We ran HSE06 on VKCl6 (F-43m) (-2% uniaxial strain along [111]) and found that its volume is 30.1 Å³/atom.
In the lab, CdSe (P63mc) shows a volume of 28.05 Å³/atom (diffraction). When CdSe (P63/mmc) (started as C2/m) is calculated with SCAN+rVV10, the volume is 27.1 Å³/atom.
When VMnInF6 (P312) is calculated with PBEsol, the net magnetic moment is 0.78 μB/atom.
When NiCoHf2Si2Ge2 (Pm) (Pm order with 75% unlike pairs) is calculated with HSE06, the density of states within about 0.4 eV of the Fermi level is 0.303 states/eV per atom.
We ran PBEsol on CuW6Ta (P4/mmm) and found that its elastic constant C33 is 377.6 GPa, its elastic constant C44 is 113.0 GPa, its Poisson's ratio (Hill average) is 0.340, its longitudinal speed of sound in a polycrystal is 4.820 km/s, its transverse speed of sound in a polycrystal is 2.374 km/s and its elastic Debye temperature is 318.1 K.
We ran TPSS on Sn4Ni8CaSr (I422) (+0.8% biaxial strain in the (110) plane) and found that its density of states within about 0.4 eV of the Fermi level is 0.732 states/eV per atom.
When GaMn6Ge (P4/mmm) (-2% biaxial strain in the (100) plane) is calculated with HSEsol (remark: doubtful), the energy relative to the unstrained cell is 5.549 meV/atom and the mean in-plane stress, positive in tension is -3.065 GPa.
Experiment gives AsS (P21/c) at ambient pressure a volume of 25.09 Å³/atom (diffraction). We ran r2SCAN+D3(BJ) on AsS (P63/mmc) (at 4.5 GPa) and found that its volume is 17.4 Å³/atom.
Experimentally, unstrained UAsTe (I4/mmm) has a saturation moment per atom of 0.43 μB (magnetization). We ran MS0 on UAsTe (P4/nmm) (+4.5% biaxial strain in the (001) plane) and found that its net magnetic moment is 0.80 μB/atom.
We ran PET-MAD-S 1.6 (machine-learned potential) on InCdAsS (R3m) and found that its elastic constant C44 is 17.45 GPa, its Poisson's ratio (Hill average) is 0.341, its longitudinal speed of sound in a polycrystal is 4.024 km/s, its transverse speed of sound in a polycrystal is 1.979 km/s and its elastic Debye temperature is 220.5 K.
We ran MS-B86bl on TiV3Mn4 (Fmmm) (remark: doubtful: it includes the strain energy of another functional's geometry) and found that its formation energy is -0.29 eV/atom.
When Zn2GeVAs4 (I-42m) is calculated with MACE-MPA-0 (machine-learned potential) (remark: not the ground state), the formation energy is -0.07 eV/atom.
When MoTaCr2C4 (Pmm2) is calculated with r2SCAN, the formation energy is -0.01 eV/atom.
We ran PBEsol on Ta2PbK2O7 (I4/mmm) and found that its bulk modulus is 108 GPa.
When CuMnO2 (P-1) (+2% uniaxial strain along [100]) is calculated with PBEsol+SOC, the net magnetic moment is 0.00 μB/atom.
We ran GAM on Nb2SnReSe8 (Cm) and found that its density of states within about 0.4 eV of the Fermi level is 0.385 states/eV per atom.
We ran PET-MAD-S 1.6 (machine-learned potential) on PbSiCl6 (Fm-3m) and found that its lowest optical phonon at the zone centre (negative if imaginary) is -62.11 cm⁻¹.
In experiments on V2ZnO6 (C2/m), the smallest direct gap is 2.6 eV (powder, diffuse reflectance). We ran HSE06 on brannerite-type V2ZnO6 and found that its calculated smallest direct gap is 3.680 eV.
We ran HSE06 on Mo2NbGe2Si4 (Fmm2) and found that its formation energy is -0.39 eV/atom.
We ran HSE06 on Fe3As2O8 (P-1) (+2% biaxial strain in the (001) plane, other dimensions held) and found that its largest spin moment on one atom is 3.554 μB and its mean in-plane stress, positive in tension is 3.861 GPa.
We ran SOGGA on Sn4Ge7C5 (Pm) and found that its density of states within about 0.4 eV of the Fermi level is 0.273 states/eV per atom.
When CrTe2 (C2/m) is calculated with SevenNet-0 (machine-learned potential) (remark: doubtful: it includes the strain energy of another functional's geometry), the formation energy is -0.26 eV/atom.
When Bi4CaO6Br2 (I4/mmm) is calculated with HSE06+D3(BJ), the formation energy is -1.52 eV/atom.
We ran r2SCAN on Sc4C3 (I-43d) (-0.8% biaxial strain in the (110) plane) and found that its volume is 13.3 Å³/atom.
We ran PBEsol on Ni4MnY2P3 (P-4m2) and found that its lowest optical phonon at the zone centre (negative if imaginary) is 113.5 cm⁻¹.
When In8Al2P8BiSb (Pm) is calculated with HSE06, the calculated smallest direct gap is 0.571 eV.
When TiMnCl6 (R-3) is calculated with PBEsol, the largest spin moment on one atom is 4.268 μB and the median energy of the optical transitions is 2.966 eV.
We ran PET-OMAD-S (machine-learned potential) on Al3Sb2Se (Immm) (on the lattice of Sc3Sb2Se) and found that its shear modulus (Hill average) is 29.16 GPa, its Young's modulus (Hill average) is 71.32 GPa, its Poisson's ratio (Hill average) is 0.223, its longitudinal speed of sound in a polycrystal is 4.090 km/s, its transverse speed of sound in a polycrystal is 2.442 km/s and its elastic Debye temperature is 283.6 K.
When ZnInPS (R3m) is calculated with MACE-MPA-0+D3(BJ) (machine-learned potential) (remark: without LO-TO splitting), the highest zone-center phonon frequency is 348 cm-1.
When Al4Ga2As3Sb3 (P3m1) is calculated with PBEsol, the calculated band gap is 0.00 eV.
When FeGe6Se3Te4 (R3m) is calculated with r2SCAN+rVV10, the density is 6.151 g/cm³, the mean distance to the nearest neighbour is 2.781 Å, the lattice constant a is 4.058 Å, the lattice constant c is 70.38 Å and the mean distance from the Fe site to its 6 nearest neighbours is 2.773 Å.
Experimentally, C6H10N22O4 (P-1) at ambient pressure has a highest zone-centre phonon of 3417 cm⁻¹ (infrared). When C6H10N22O4 (P-1) (at 1.5 GPa) is calculated with HSE06+D3(BJ) (remark: without LO-TO splitting), the highest zone-center phonon frequency is 3636 cm-1.